1. triclinic C4N2Cl8 (P-1, No. 2): r2SCAN+D4 heat of formation -0.08 eV atom⁻¹
2. cubic SnHfBa2O6 (Fm-3m, No. 225): HSE06 heat of formation -2.87 eV atom⁻¹
3. rhombohedral VCa4O5 (R-3m, No. 166): r2SCAN+U maximum magnetic moment on an individual atom 2.23 Bohr magnetons, saturation magnetic polarisation Js 0.00 T, lowest energy among non-FM spin configurations, referenced to FM -179 meV per magnetic atom
4. BaMgPoTe (I212121): HSEsol heat of formation -1.30 eV atom⁻¹
5. tetragonal InRbS2 (I-4m2, No. 119): r2SCAN heat of formation -1.13 eV atom⁻¹
6. rhombohedral Ta2CN (R-3m, No. 166): PBE mass per unit volume 14.51 g/cc, energy above the lowest-energy combination of other phases 92 meV atom⁻¹, atomisation energy per atom 8.13 eV atom⁻¹, DOS at the Fermi level 0.27 per eV per atom
7. Mo2NH (P63/mmc), no spin: r2SCAN bulk modulus B0 332 GPa
8. K3NaO2 (P4/nmm): HSE06 volume 19.7 Å³/atom
9. trigonal VTiSb (P-3m1, No. 164): PBE magnetization M 0.00 μB/atom
10. cubic Ga8Rh7Ru (Pm-3m, No. 221): r2SCAN theoretical band gap Eg 0.00 eV
11. trigonal CrTi2C3 (P-3m1, No. 164): r2SCAN heat of formation -0.61 eV atom⁻¹
12. perovskite calcium ferrate(IV) (Pnma, No. 62): r2SCAN+U maximum magnetic moment on an individual atom 3.48 Bohr magnetons, saturation magnetic polarisation Js 0.87 T, absolute value of the spin polarization at EF 100 %, lowest energy among non-FM spin configurations, referenced to FM 15 meV per magnetic atom [experiment: ordered moment = 3.5 μB (for Fe, the larger of two Fe moments, in a spiral model, at 15 K, by neutron diffraction, on a powder)]
13. LiCo2BO4 (I-42m): HSE06 theoretical smallest direct gap 4.59 eV
14. orthorhombic Co2Mn2Rb2H13 (Imm2, No. 44): the learned potential PET-OMATPES relative energy ΔE of the lowest-energy competitor found (crystal = 0, energies and relaxed geometries from the same ML force field) -80 meV atom⁻¹
15. NaLu2HF6 (C2/m): HSE06 volume 12.8 Å³/atom
16. LiErRh2 (Fm-3m), compare: mixture: RPBE (remark: 4f levels left out) volume calculated with the RPBE functional 16.73 Å³/atom, energy of formation E_f at the RPBE level -0.510 eV atom⁻¹
17. trigonal LaLi3Sb2 (P-3m1, No. 164), non-spin-polarized: r2SCAN+rVV10 mass per unit volume 4.86 g/cc, atomisation energy per atom 3.47 eV atom⁻¹
18. trigonal CrFe2O3F3 (P-3, No. 147): r2SCAN+U (remark: the magnetic order is undecided) magnetization M 0.33 μB/atom
19. orthorhombic CuCsH2 (Immm, No. 71): r2SCAN heat of formation -0.21 eV atom⁻¹
20. Ba2OsH6 (Fm-3m): HSE06 theoretical smallest direct gap 3.38 eV
21. monoclinic Ac2K3Te4I (P21/m, No. 11): r2SCAN+rVV10 mass per unit volume 4.07 g/cc, atomisation energy per atom 3.85 eV atom⁻¹
22. monoclinic Mn2NaO4 (C2/m, No. 12): PBE mass per unit volume 4.09 g/cc, atomisation energy per atom 4.78 eV atom⁻¹, DOS at the Fermi level 0.52 per eV per atom
23. rhombohedral Al3PtSc2 (R-3m, No. 166): r2SCAN volume 17.3 Å³/atom
24. tetragonal Os2ReNb (P4/mmm, No. 123): r2SCAN volume 15.1 Å³/atom